Simulation summary

Compound	Symmetry	System	expt.	Method	Result
inverse perovskite Ti₃InN	-	biaxially strained by +2% in the (001) plane	-	vdW-DF3-opt1	lowest zone-centre optic mode frequency (negative when imaginary) 157.4 cm⁻¹
tetragonal Al4 S2 Si1 Sn1	I-4, no. 82	-	-	PET-OMat-S (machine-learned potential)	average volume per atom 23.7 Å^3/atom
Nb4Cu	Fmmm	on the lattice of Nb4Au	-	DFT-r2SCAN	lowest zone-centre optic mode frequency (negative when imaginary) 63.27 cm⁻¹
CaLaZr2O6	R32	on the lattice of CaLaTi2O6	-	DFT-HSE06	DOS within ~0.2 eV of EF 0.274 states/eV per atom
MgAgCl3	R-3	+4.5% biaxial strain in the (0001) plane	-	r²SCAN+D3(BJ)-ATM	average volume per atom 22.5 Å^3/atom
orthorhombic Ca3 S2 Sr1 Te2	Cmmm, no. 65	biaxially strained by -0.75% in the (001) plane	-	DFT-r2SCAN	maximum first-shell bond length around strontium 3.149 Å; strain perpendicular to the (001) plane 0.454 %
orthorhombic C1 Co2	Pnnm, no. 58	-	volume 9.38 Å³/atom (diffraction)	OFR2	average volume per atom 8.9 Å^3/atom
orthorhombic B3 N2 P1	Imm2, no. 44	-	-	DFT-PBEsol	isotropic shear modulus μ (Hill approximation) 251.2 GPa; Young's modulus E in the Hill approximation 575.8 GPa; isotropic Poisson ratio (VRH) 0.146; Vickers hardness HV from an empirical formula 37.94 GPa; polycrystalline longitudinal sound velocity 13.53 km/s